Computed values

When ScInGa2O6 (space group #164) ((10-10) biaxial strain, ε = -2%) is calculated with PBEsol, the lowest zone-center optical phonon frequency (negative if imaginary) is 95.51 cm-1, the average ε∞ is 4.480 and the mean long-wavelength refractive index is 2.117. When 6H-Ba4Ta2O9 (space group #176) ((0001) plane strained biaxially by +2.4%, remaining dimensions unchanged) is calculated with PBEsol, the calculated VBM–CBM gap is 4.06 eV. We ran SevenNet-l3i5 (machine-learned potential) on simple cubic Sn and found that its incompressibility is 39 GPa. As measured, Sn (I41/amd) has a bulk modulus of 53 GPa. When SrBiCuS3 (space group #63) is calculated with SevenNet-l3i5 (machine-learned potential), the volume per atom is 23.0 Å³/atom. We ran PBEsol on SrSnO3 (space group #74) and found that its ε(0) is 19.1. As measured, SrSnO3 (Pnma) has a static permittivity of 12 (ceramic). We ran PBEsol on NbAsP (space group #8) (ε = -2.25% along [010], all other strain components zero) and found that its mean nearest-neighbor separation is 2.501 Å, its shortest center-to-vertex distance in the As coordination polyhedron is 2.398 Å and its longest As bond length in the first coordination shell is 3.324 Å. We ran PBE on PtPdSi (space group #216) ((001) plane strained biaxially by +3%, remaining dimensions unchanged) (remark: doubtful) and found that its elastic strain energy is 29.84 meV/atom. When MnFe2Ni9 (space group P4/mmm) is calculated with r2SCAN, the DOS near EF (about ±0.4 eV) is 0.531 states/eV per atom, the degree of spin polarisation around EF is -44.62 % and the maximum site-projected spin moment is 3.607 Bohr magnetons. We ran r2SCAN on delta-AuSn (space group #194) and found that its volume per atom is 23.0 Å³/atom. In the lab, it shows a volume of 22.35 Å³/atom (diffraction). We ran PBE on BaSr3F8 (space group #221) and found that its volume per atom is 17.7 Å³/atom. We ran PET-OMAD-S (machine-learned potential) on WTiO4 (space group #65) (under an applied pressure of 2.5 GPa) and found that its volume per atom is 10.6 Å³/atom. We ran PBE on K2Pb2PSb (space group #156) (at the lattice parameters of K2Sn2PSb) and found that its mean nearest-neighbor separation is 3.015 Å and its ⟨d⟩ from the Pb site to its 3 NNs is 2.856 Å. We ran PBE on TbNiAl4 (space group #63) and found that its formation energy is -0.55 eV/atom. We ran PBEsol+D3(BJ) on B3 ZnO ((111) biaxial strain, ε = -2%) (remark: without LO-TO splitting) and found that its highest phonon wavenumber at q = 0 (without LO–TO splitting) is 438 cm-1. Measurements on ZnO (P63mc) find a highest zone-centre phonon of 552 cm⁻¹ (the silent B1 mode, at 10 K, by inelastic neutron scattering, on a single crystal). When cubic perovskite KSnI3 (space group Pm-3m) (at 8 GPa) is calculated with PBEsol (remark: doubtful: the k-mesh, or the interpolation on it, may be too coarse; without LO-TO splitting), the highest phonon wavenumber at q = 0 (without LO–TO splitting) is 171 cm-1. We ran PBE on PbGeC2 (space group #115) (ε = +2% along [110], all other strain components zero) (remark: without LO-TO splitting) and found that its highest phonon wavenumber at q = 0 (without LO–TO splitting) is 596 cm-1. When delafossite LuAgO2 (space group #166) (under uniaxial strain of +1.5% in the [11-20] direction) is calculated with PET-OMat-S (machine-learned potential), the volume per atom is 15.9 Å³/atom. We ran r2SCAN on PtCu2Al (space group #166) (remark: doubtful: it includes the strain energy of another functional's geometry) and found that its formation energy is -0.47 eV/atom. We ran r2SCAN+D3(BJ) on zinc-blende AlAs (under uniaxial strain of -1.5% in the [111] direction) and found that its calculated VBM–CBM gap is 1.69 eV. Experimentally, unstrained AlAs (zincblende, F-43m) has a band gap of 2.13 eV (300 K). We ran MACE-MPA-0 (machine-learned potential) on Li7Mn4IrO12 (space group #5) and found that its volume per atom is 9.4 Å³/atom. We ran PBE0 on HfSnSSe3 (space group P3m1) and found that its calculated VBM–CBM gap is 1.76 eV. We ran PBE on NiZnSn4 (space group #140) and found that its unit-cell parameter a is 6.633 Å and its c-axis lattice parameter is 12.02 Å. We ran optB88-vdW on BaZnF4 (space group #36) and found that its calculated VBM–CBM gap is 4.83 eV. When ScAlN2 (space group #123) is calculated with LDA, the incompressibility is 241 GPa.